Calculated properties

According to LAK, CaCu5-type LaCo5 (remark: doubtful: it includes the strain energy of another functional's geometry) has a formation energy from the elements of 0.1 eV/atom. At the DFT-LDA level, Li2BiF5 (I4/m) (remark: doubtful: the cell may not be fully relaxed) shows a cell volume per atom of 15 Å^3/atom. According to PET-OMat-S (machine-learned potential), SC16 gallium arsenide has a cell volume per atom of 22 Å^3/atom. In the lab, GaAs (F-43m) shows a volume of 22.59 Å³/atom (diffraction). At the DFT-LDA level, In4PAsSb2 (#39) shows a formation energy from the elements of -0.1 eV/atom. According to PET-OMAD-S (machine-learned potential), TaPtAl2 (#139) has a min. optical phonon freq. at Γ (imag. as negative) of 87.03 cm-1. According to GGA-PBE, YSc2GaN4 (I-4m2) has a m_e* of 0.28 mₑ. At the HSE06 hybrid DFT level, LaScSi2O7 (#5) (ε_biax = -3% in the (001) plane) shows a calculated direct gap E_g,dir of 6.881 eV. According to GGA-PBEsol, Zr3NbTi4Si8 (#25) has a DOS within ~0.4 eV of E_F of 0.584 states/eV per atom.